DFT results

formula	symmetry	functional	theoretical lowest direct band-gap energy E_dir [eV]	experimental value
hexagonal tin(IV) oxide	P6_3mc	PBE0@PBE	3.846	SnO2 (P42/mnm): band gap 3.3 eV (powder, diffuse-reflectance absorption edge)